First-principles data

According to DFT (r2SCAN), τ-MnAl (+0.5% axial strain in the [100] direction) has a magnetic moment per atom of 1.35 μB per atom.
According to r²SCANh, ordered LiZnAs$_{0.5}$P$_{0.5}$ (Cm) has a calculated smallest valence-to-conduction band gap at the same k-point of 1.885 eV.
At the DFT (PBEsol) level, HfW3 (P4/mmm) shows a lowest zone-center optical phonon frequency (negative if imaginary) of 131.1 cm^-1, a basal-plane ρ$_e$-ph at 300 K of 7.202 μΩ cm, an e-ph resistivity at 300 K (I ∥ c) of 7.918 μΩ cm, an electron-phonon coupling strength λ of 0.399 and a 300 K electron mean free path of 10.23 nm.
According to vdW-DF-C09, Cu3Co (R-3m) has a density of electronic states g(E) within roughly 0.2 eV on either side of the Fermi level of 0.818 states/eV per atom, a mean Fermi speed of 3.280 10⁵ m/s, a spin polarization P close to the Fermi level of -55.46 % and a largest single-site spin moment (m$_{max}$) of 1.402 μB.
At the hybrid DFT (HSE06) level, Rh2In3 (P-3m1) (at 4 GPa) shows a density of electronic states g(E) within roughly 0.2 eV on either side of the Fermi level of 0.508 states/eV per atom.
At the WC level, Be$_3$MgTe$_4$ (P$\bar{4}$3m) (remark: without LO-TO splitting) shows an ω$_{max}$(Γ) of 483 cm^-1.
When Cu2Se (F-43m) is measured, the volume is 16.60 Å³/atom (diffraction). At the PET-MAD-S 1.6 (machine-learned potential) level, Cu2Se (Pn-3m) shows a volume per atom of 23.2 Å³/atom.
At the DFT (PBEsol) level, BaAgPO$_4$ (I$\bar{4}$) shows a volume per atom of 18.5 Å³/atom.
According to DFT (r2SCAN), ordered Cd$_{0.75}$Zn$_{0.25}$S (P3m1) has a ΔE$_f$ of -0.84 eV atom⁻¹.
At the MACE-MPA-0 (machine-learned potential) level, Ti3TaC (Pm-3m) shows a modulus of rigidity (Hill average) of 56.22 GPa, a modulus of elasticity (Hill average) of 150.1 GPa, a second-order elastic constant C$_{11}$ of 222.1 GPa, a second-order elastic constant C$_{12}$ of 116.0 GPa, a second-order elastic constant C$_{44}$ of 58.47 GPa and a VRH Poisson's ratio of 0.335.
According to DFT (PBEsol), KRbS (P6$_3$/mmc) (remark: doubtful: the cell is unstable against strain in DFT) has a second-order elastic constant C$_{11}$ of 30.90 GPa, a second-order elastic constant C$_{12}$ of 38.85 GPa, a second-order elastic constant C$_{13}$ of 6.36 GPa, a second-order elastic constant C$_{33}$ of 28.46 GPa and a second-order elastic constant C$_{44}$ of 10.91 GPa.
At the vdW-DF3-opt2 level, Au$_2$AgSn (P4/mmm) shows a density of electronic states g(E) within roughly 0.2 eV on either side of the Fermi level of 0.274 states/eV per atom and a mean Fermi speed of 10.13 10⁵ m/s.